compound; space group; system; theory; remark; result; lab value
GaHf4Se8; F-43m; same cell size and shape as Hf4GaS8; TPSS; -; DOS near E_F (about ±0.4 eV) 0.359 states/eV per atom; -
NbPt3S8; C2/m; -; rev-vdW-DF2; -; ΔE_f -0.58 eV per atom; -
Al2C6Cl10N2S4; P-1; uniaxial strain ∥ [001]: -1%; HSE06+D3; -; "lattice parameter along the a axis 7.303 Å; unit cell dimension b 7.305 Å; lattice constant c 11.21 Å; density 1.911 g/cm^3; mean nearest-neighbour (NN) spacing 1.757 Å; shortest bond length from S to its first coordination sphere 1.544 Å"; Al2C6Cl10N2S4 (P-1): a = 7.202, b = 7.229, c = 11.284 Å (293 K, X-ray diffraction, on the paper's own axes)
AlAs4In6P3; R3m; pressure: 2 GPa; r2SCAN meta-GGA; -; atomic volume 20.8 Å³ per atom; -
Cl5Fr4IK2; P-3m1; pressure: 4 GPa; HSEsol; -; calculated bandgap 4.33 eV; -
BiF6Mn; R-3; same cell size and shape as BiRuF6; DFT (PBEsol); -; net spin moment 0.50 μB/atom; -
CCdFKO3; P-6m2; -; DFT-LDA; -; m_e* 0.40 mₑ; -
GaHfSb2Zr5; Amm2; -; vdW-DF3-opt1; -; DOS near E_F (about ±0.2 eV) 0.360 states/eV per atom; -
BiInSe6Zn3; R3; -; HSE06 hybrid DFT; -; atomic volume 27.4 Å³ per atom; -
Al4As6Ga3Sb; Imm2; -; PET-MAD-S 1.6 (machine-learned potential); -; elastic Debye temperature θ_D 338.1 K; -
CdO4Rb2Ti; I-4; same cell size and shape as K2CdTiO4; HSE06 hybrid DFT; doubtful: it relaxed to a cell whose proportions differ from the given one's by over 8%; bulk modulus K 59 GPa; -
CsF6In2K; R3; +0.8% biaxial strain parallel to (10-10); r2SCAN meta-GGA; -; atomic volume 19.8 Å³ per atom; -
Nb2NiCo3; R-3m; -; MACE-MPA-0 (machine-learned potential); -; atomic volume 12.8 Å³ per atom; -
C4NiSc2; Ibam; -; DFT (PBEsol); -; DOS near E_F (about ±0.4 eV) 0.262 states/eV per atom; -
AlInLi2SSe3; P1; -; r2SCAN meta-GGA; -; median energy of optical transitions 6.413 eV; -
CGeSi8; R3m; uniaxial strain ∥ [11-20]: -3%; SevenNet-l3i5 (machine-learned potential); -; atomic volume 18.5 Å³ per atom; -